Computed values

When CoCu [Pmm2, no. 25] is calculated with DFT-PBE, the DOS within ~0.2 eV of EF is 1.059 states/eV per atom, the spin polarisation near the Fermi level is -68.34 % and the largest local spin magnetic moment μ_spin is 1.598 μ_B. We ran WC on Sr2MgReO6 [Fm-3m, no. 225] and found that its DOS within ~0.2 eV of EF is 0.393 states/eV per atom, its spin polarisation near the Fermi level is 60.34 % and its largest local spin magnetic moment μ_spin is 0.386 μ_B. We ran DFT-PBEsol on HfTiGe2 [Pmma, no. 51] (+3% (001) biaxial strain) and found that its DOS within ~0.2 eV of EF is 0.481 states/eV per atom and its ⟨σ∥⟩ (tension positive) is 5.245 GPa. When PdNi3SiGe3 [Pm, no. 6] (+2.25% [001]/[010] shear strain) is calculated with DFT-PBE, the DOS within ~0.2 eV of EF is 0.310 states/eV per atom. We ran DFT-PBEsol on hexagonal close-packed palladium and found that its DOS within ~0.2 eV of EF is 2.307 states/eV per atom and its average band velocity magnitude at EF is 2.507 10⁵ m/s. We ran DFT (LDA) on MnCrGa2 [Fm-3m, no. 225] and found that its DOS within ~0.2 eV of EF is 0.793 states/eV per atom, its average band velocity magnitude at EF is 3.136 10⁵ m/s, its spin polarisation near the Fermi level is -47.52 % and its largest local spin magnetic moment μ_spin is 2.048 μ_B. When TaNbCN [P3m1, no. 156] (+1.2% uniaxial deformation along [0001]) is calculated with AM05, the DOS within ~0.2 eV of EF is 0.531 states/eV per atom and the average band velocity magnitude at EF is 3.694 10⁵ m/s. When Cu2In [Amm2, no. 38] (constrained to the Ag2In lattice) is calculated with PBE+D3(BJ), the DOS within ~0.2 eV of EF is 0.381 states/eV per atom. We ran PBE+D3(BJ) on MoReS4 [Pm, no. 6] (+1% (001) biaxial strain) and found that its DOS within ~0.2 eV of EF is 0.506 states/eV per atom, its elastic strain energy is 1.879 meV per atom and its ⟨σ∥⟩ (tension positive) is 1.740 GPa. We ran AM05 on WMo2 [P-3m1, no. 164] ((0001) plane strained biaxially by +3.6%, remaining dimensions unchanged) and found that its DOS within ~0.2 eV of EF is 0.596 states/eV per atom and its average band velocity magnitude at EF is 6.811 10⁵ m/s. We ran DFT-PBE on Al3In [Pm-3m] (+1.5% biaxial strain in the (111) plane, other dimensions held) and found that its DOS within ~0.2 eV of EF is 0.480 states/eV per atom, its average band velocity magnitude at EF is 11.84 10⁵ m/s and its ⟨σ∥⟩ (tension positive) is 1.786 GPa. We ran DFT-r2SCAN on β-iron monoboride [Pnma, no. 62] (spins antiparallel between neighbouring (010) planes) and found that its DOS within ~0.2 eV of EF is 0.406 states/eV per atom and its largest local spin magnetic moment μ_spin is 1.761 μ_B. Measurements on FeB (Pnma) find an ordered moment of 1.1 μB (for Fe, 4 K, magnetisation).